1. sulvanite-type Cu3Se4V: GGA-PBEsol calculated largest gap near EF 0.816 eV, calculated HOMO-LUMO gap 0.816 eV
2. GeO2 (space group #5): GGA-PBE calculated largest gap near EF 3.424 eV, calculated HOMO-LUMO gap 3.424 eV; vs measured: GeO2 (rutile, P42/mnm): band gap = 4.68 eV (10 K, optical absorption)
3. β-Ge3N4: DFT-LDA calculated largest gap near EF 2.373 eV, calculated HOMO-LUMO gap 2.373 eV
4. Al2AsP (space group #160), Pb_Al (next to 3 As and 1 P), under +0.5% of biaxial strain in the (0001) plane ({111} on the underlying cubic axes), 1 in 14: GGA-PBEsol calculated largest gap near EF 1.129 eV, calculated HOMO-LUMO gap 0.000 eV
5. O8Ti3Zr (space group #21): PBEsol0 calculated largest gap near EF 4.443 eV, calculated HOMO-LUMO gap 4.443 eV
6. rutile SnO2 (space group P42/mnm), In substituting for Sn, 1 in 8: GGA-PBEsol calculated largest gap near EF 1.036 eV, calculated HOMO-LUMO gap 0.000 eV; vs measured: undoped SnO2 (rutile, P42/mnm): band gap = 3.5 eV
7. CaIn2O4 (space group I41/amd): PBE0 calculated largest gap near EF 4.325 eV, calculated HOMO-LUMO gap 4.325 eV; vs measured: CaIn2O4 (Pnma): band gap = 3.2 eV (powder, approximate, RuO2-loaded photocatalyst)
8. Cl4K2Pt (space group #123), Sb_Pt, 25% Sb: HSE06@PBE (remark: doubtful) calculated largest gap near EF 1.385 eV, calculated HOMO-LUMO gap 1.385 eV, total spin magnetic moment of the cell 1 μ_B, maximum local spin moment 0.566 μ_B
9. HfZrGe2O8 (space group I-4), neutral Ge vacancy (site 1 of 2), 24-atom cell: HSE06@PBE calculated largest gap near EF 3.241 eV, calculated HOMO-LUMO gap 2.131 eV, total spin magnetic moment of the cell 4 μ_B, maximum local spin moment 0.432 μ_B
10. ilmenite-type MgSnO3 (space group R-3): PBE0@PBE calculated largest gap near EF 5.134 eV, calculated HOMO-LUMO gap 5.134 eV; vs measured: MgSnO3 (phase not stated): optical gap = 3.38 eV (film, direct allowed, spray-deposited from 1:1 Mg:Sn solution, annealed at 500 C, Tauc plot)
11. O6STe (space group #148): GGA-PBEsol calculated largest gap near EF 1.457 eV, calculated HOMO-LUMO gap 1.457 eV
12. TaNbO5 (space group C2/m): PBE0@PBE calculated largest gap near EF 4.342 eV, calculated HOMO-LUMO gap 4.342 eV
13. GeO4Si (space group #20): HSE06@PBE calculated largest gap near EF 6.125 eV, calculated HOMO-LUMO gap 6.125 eV
14. AlLiO2 (space group #92): HSE06@PBE calculated largest gap near EF 6.428 eV, calculated HOMO-LUMO gap 6.428 eV
15. C6PbSi5 (space group #156), Pb_Si[0] (site 5 of 5), 36-atom cell: HSEsol calculated largest gap near EF 1.005 eV, calculated HOMO-LUMO gap 1.005 eV
16. Sb3ScSe4Te2 (space group #8), V_Sb[0] (site 2 of 3), 30-atom cell: PBE+D3(BJ) calculated largest gap near EF 0.453 eV, calculated HOMO-LUMO gap 0.000 eV
17. CSi (space group #12): DFT-LDA calculated largest gap near EF 0.367 eV, calculated HOMO-LUMO gap 0.367 eV; vs measured: CSi (phase not stated): band gap = 3.05 eV (one of several polytypes)
18. Pb6SiO8 (space group P63mc), neutral Li interstitial, 30-atom cell: rVV10 calculated largest gap near EF 2.055 eV, calculated HOMO-LUMO gap 0.000 eV
19. BaO6SrTiZr (space group #216), N_O, 16.7% N: PBE0 (remark: doubtful) calculated largest gap near EF 1.310 eV
20. α-BeO, F_i[0], 36-atom cell: HSE06@PBE calculated largest gap near EF 5.190 eV, calculated HOMO-LUMO gap 3.329 eV, total spin magnetic moment of the cell 1 μ_B, maximum local spin moment 0.369 μ_B; vs measured: undoped BeO (wurtzite, P63mc): band gap = 10.6 eV
21. C5Si4Sn (space group #160), Ga_Si (site 2 of 4), 1 in 12: PBE0 calculated largest gap near EF 1.947 eV, calculated HOMO-LUMO gap 0.000 eV
22. GeBi2Te4, Pb substituting for Bi in a sheet, under +1% of biaxial strain in its plane, 1 in 8: GGA-PBE calculated largest gap near EF 0.631 eV, calculated HOMO-LUMO gap 0.000 eV
23. Hf3O8Ti (space group #121), V_O[0] (3-fold site), 24-atom cell: GGA-PBEsol calculated largest gap near EF 2.303 eV, calculated HOMO-LUMO gap 0.450 eV
24. Ga2In2SSe3 (space group #156), Pd_In (next to 1 Ga and 3 Se), 1 in 8: MS2 calculated largest gap near EF 0.269 eV, calculated HOMO-LUMO gap 0.000 eV